Computed values

Cu16Mg7PtSi8Se24S8 [Cm, monoclinic]; r²SCANh; calculated band gap with spin-orbit coupling 0.81 eV; energy above competing phases 30 meV/atom
B6PoO12 [R-3, rhombohedral]; HSE; calculated band gap 3.6 eV
SnGe2 [Imma]; r²SCAN; bulk modulus 58 GPa
Ta4Mo3Te14 [P-62c, hexagonal]; r²SCAN+rVV10; bulk modulus 34 GPa
Li4SrMg4 [I4/mmm, tetragonal]; r²SCAN; density 1.59 g/cm³; energy above competing phases 75 meV/atom; cohesive energy 1.65 eV/atom; states at Fermi level 0.51 per eV per atom
GdHf16V(CN2)9N18 [Cm, monoclinic]; r²SCAN; bulk modulus 164 GPa
K3TaF8 [P63mc]; r²SCAN; volume 15 Å³/atom [lab value: volume 15.53 Å³/atom (298 K, diffraction)]
Hf2Ta6C6N3 [C2/m]; r²SCAN; density 13.02 g/cm³; cohesive energy 8.00 eV/atom; states at Fermi level 0.248 per eV per atom
RaCO3 [Pbcm, orthorhombic]; HSE; calculated least direct gap 6.14 eV
Hf2Ge8TaMoF32 [P-1, triclinic]; r²SCAN+rVV10; density 4.74 g/cm³; energy above competing phases 50 meV/atom; cohesive energy 4.83 eV/atom
FeAlN2 [I-42d, tetragonal], neutral Al vacancy defect, Al-rich limit; r²SCAN; formation energy 7.9 eV
WAlSi (010) [Fdd2, orthorhombic]; the study of adsorption in HSE06 (starting from r²SCAN's structures); adsorption energy of H by HSE06 -0.58 eV; adsorption energy of N by HSE06 -1.30 eV; adsorption energy of H less that of N by HSE06 0.72 eV
ZnWO4 [F-43m]; HSE; formation energy -2.0 eV/atom [lab value: ZnWO4 (P2/c): formation enthalpy -1231 kJ/mol (298 K, Kubaschewski's thermochemical tables)]
PdVTe2 [Pmna], (010) surface; r²SCAN+rVV10; work function 4.9 eV
TlPbRu2O7 (010) [Imma, orthorhombic]; r²SCAN; work function 5.3 eV
Mg5Bi2Te2 [I-42d, tetragonal]; HSE; calculated least direct gap 1.59 eV; calculated band gap with spin-orbit coupling 1.14 eV
Na3AlO3 [C2/m]; r²SCAN; bulk modulus 59 GPa
FeIrAl2 [Fm-3m], (331) surface; r²SCAN; work function 4.6 eV
BaAg4PbGe2S8 [C2, monoclinic]; r²SCAN; formation energy -0.7 eV/atom
Tl2Ge7S8 [P21/c, monoclinic]; HSE; band gap of a free layer in HSE06 1.59 eV
Sc2SbSe [Pmmn, orthorhombic]; r²SCAN; shear modulus 48 GPa; Young's modulus 119 GPa
Ni5Al2O8 [C2/m, monoclinic]; r²SCAN+U; formation energy -1.9 eV/atom
Ca3Ga4O9 [Cmm2, orthorhombic]; a calculation of effective masses (r²SCAN on HSE06's structure, without spin-orbit coupling) (remark: or more); hole mass in the heaviest direction 50 mₑ
LiTaAl2 [P4/mmm], (211) surface; r²SCAN; surface energy 1.9 J/m2